4H-ZnS was studied in GW (G₀W₀@PBE), where its computed energy gap equals 3.11 eV. Experimentally, ZnS (P63mc) has a band gap of 3.85 eV (4H).
intermetallic Ti₂Ru₄PtAl₃ [#160] was studied in r2SCAN+rVV10, where its atomic volume equals 13.8 Å³/atom.
EuPbSeTe [R3m] (+1.5% biaxial strain in the (0001) plane) was studied in DFT (PBEsol), where its lattice parameter a equals 4.483 angstrom, its length of lattice vector c equals 21.43 angstrom, its volumetric mass density equals 7.555 g/cm3, its average nearest-neighbor distance ⟨dNN⟩ equals 3.090 angstrom, its shortest Te nearest-neighbour distance equals 3.205 angstrom and its longest Te–neighbour distance in the first coordination sphere equals 3.236 angstrom.
Within DFT (PBEsol), titanium oxide (Ti₃O) [#149] is found to have a formation energy of -1.49 eV/atom.
Within PET-OMat-S (machine-learned potential), intermetallic TiNb₃Rh₆Al₂ [#164] is found to have an elastic stiffness c44 of 4.96 GPa and a ν (Hill average) of 0.457.
intermetallic TaW₃Ag [#8] (-1% axial strain in the [001] direction) was studied in r2SCAN meta-GGA, where its longest Ag–neighbour distance in the first coordination sphere equals 3.235 angstrom and its mean transverse strain ε_trans equals 0.281 %.
Within HSE03, lutetium aluminum niobium oxide (Lu₄AlNbO₁₀) [#9] ((001) biaxial strain, ε = +4.5%) is found to have a computed smallest direct gap of 4.990 eV.
Ti [P6/mmm] (+1% uniaxial strain along [11-20], other dimensions held) was studied in spline MEAM (force field), where its E_strained − E_unstrained equals 0.927 meV atom⁻¹ and its uniaxial normal stress (compression negative) equals 1.700 GPa.
NaCl-type LaBi (fixed LaSb cell) was studied in HSE06 hybrid DFT, where its computed energy gap equals 0.00 eV. Measurements on unstrained LaBi (NaCl type, Fm-3m) find a band gap of 0 eV (a metal, no gap).
Within PBEsol+D3(BJ), SrMg2CO [P3m1] (-2.4% biaxial strain in the (10-10) plane) is found to have an atomic volume of 14.4 Å³/atom.
Within DFT (PBEsol), intermetallic PdAg₃Cu₂Sn₂ [#6] ((100) biaxial strain, ε = -1%) is found to have a longest Pd–neighbour distance in the first coordination sphere of 2.992 angstrom and a relative change in the (100) interplanar spacing of 1.253 %.
Within vdW-DF-C09, cobalt nickel silicide (CoNi₃Si₈) [#12] ((100) biaxial strain, ε = +1%) is found to have a near-Fermi-level density of states (DOS, window half-width ≈ 0.4 eV) of 0.217 states/eV per atom, an E_strained − E_unstrained of 2.526 meV atom⁻¹ and an average in-plane normal stress (+ tensile, − compressive) of 2.977 GPa.
intermetallic CaMg [#221] was studied in DFT-LDA, where its atomic volume equals 29.8 Å³/atom.
Pb5SSeTe3 [I4mm] was studied in HSE06 hybrid DFT, where its computed energy gap equals 0.91 eV.
Within SevenNet-l3i5 (machine-learned potential), CuZnO2 [R3m] is found to have a formation energy of -0.87 eV/atom.
Within revPBE, a free-standing 2D crystal of Cl1 Cr1 O1 (both in-plane lattice constants changed by +2.4%) is found to have a CBM depth below vacuum of 4.83 eV.
Within revPBE, lithium copper lead nitride (LiCuPbN₂) [#115] (remark: doubtful) is found to have a near-Fermi-level density of states (DOS, window half-width ≈ 0.2 eV) of 0.154 states/eV per atom.
Within DFT (PBE), gamma-MoC [#187] ([11̄00]–[112̄0] shear strain: +2.25%) is found to have a computed energy gap of 0.00 eV. Experiment gives unstrained MoC (phase not stated) a band gap of 0 eV (a metal, no gap).
Within revPBE+D3(BJ), copper lead oxide (Cu₂PbO₂) [#15] ((001) biaxial strain, ε = -0.75%) (remark: doubtful) is found to have a hole effective mass mh* harmonically averaged over directions of 1.759 m0.
Within GW (G₀W₀@PBE), As1 Na3 S4 [#217] is found to have a computed energy gap of 3.11 eV.
Within DFT (PBEsol), a free-standing 2D crystal of hafnium zirconium tin selenide (HfZrSnSe₆) (both in-plane lattice constants changed by +4.5%) is found to have an E_strained − E_unstrained of 36.18 meV atom⁻¹ and an average in-plane stress σ2D (+ tensile, − compressive) of 2.879 N/m.
ordered W₀.₇₅Mo₀.₂₅TiSi₂ [#6] was studied in SevenNet-l3i5 (machine-learned potential), where its atomic volume equals 14.5 Å³/atom.
Within r2SCAN meta-GGA, potassium sodium manganese fluoride (KNaMnF₄) [#107] is found to have a computed energy gap of 2.50 eV.
intermetallic Fe₄Co₂PtNi [#38] (-3.6% axial strain in the [100] direction) was studied in EAM (force field) (remark: doubtful: it relaxed to a cell whose proportions differ from the given one's by over 8%), where its E_strained − E_unstrained equals 3.988 meV atom⁻¹ and its uniaxial normal stress (compression negative) equals -3.078 GPa.
Within r2SCAN meta-GGA, tetragonal Sr₂MgWO₆ ((001) biaxial strain, ε = +1%) (remark: without LO-TO splitting) is found to have a highest phonon wavenumber at q = 0 (without LO–TO splitting) of 847 cm^-1. When unstrained Sr2MgWO6 (I4/m) is measured, the highest zone-centre phonon is 857 cm⁻¹ (powder, Raman).
vanadium tantalum carbide (VTaC₂) [#174] (+2.4% biaxial strain in (112̄0), no Poisson relaxation) was studied in DFT (PBEsol) (remark: doubtful: the average over energy may be far from the value at the Fermi level itself, and can even change the other way), where its near-Fermi-level density of states (DOS, window half-width ≈ 0.4 eV) equals 0.564 states/eV per atom.
Within rev-vdW-DF2, a sheet of WV2MoO10 (+0.5% biaxial strain in its plane) is found to have a CBM depth below vacuum of 5.69 eV.
As1 Cl6 Cu1 K2 [#225] was studied in DFT (PBE), where its electron effective mass m* equals 0.35 m0.
Within rSCAN, FeSb [Cmcm] (+0.5% biaxial strain in the (001) plane) is found to have a total magnetic moment per atom of 0.00 Bohr magnetons per atom.
Within DFT-LDA, c-ZrO₂ is found to have a computed energy gap of 3.30 eV. In the lab, it shows a band gap of 5.8 eV (cubic fluorite, indirect).
ZrTa2Nb2N5 [R3m] was studied in PET-OMat-S (machine-learned potential), where its atomic volume equals 11.2 Å³/atom.
Within DFT (PBEsol), B2 RuAl is found to have an atomic volume of 13.2 Å³/atom. Experimentally, it has a volume of 13.39 Å³/atom (diffraction).